Simulation summary

Crystal, Space group, System, Method, Remark, Result, lab value
Ba4Co2Ag2CN, #139, -, DFT-r2SCAN, doubtful: the cell and its end members may not have kept one structure, ΔE_mix vs. P4/mmm Ba2CoAgN and P4/mmm Ba2CoAgC -14.59 meV/atom, -
PbCl4, #121, -, rVV10, -, cell volume per atom 30 A^3/atom, "PbCl4 (C2/c): volume = 30.40 Å³/atom (150 K, diffraction)"
Cu2InGaSe2S2, #42, -0.75% axial strain in the [010] direction, B1WC, -, computed minimum vertical band gap 1.030 eV, "Cu2InGaSe2S2 (alloy, I-42d): band gap = 1.56 eV (nanostructure, 295 K, optical absorption)"
ScAl2Si2, P-3m1, -, sX-LDA, -, computed electronic band gap 0.0 eV, -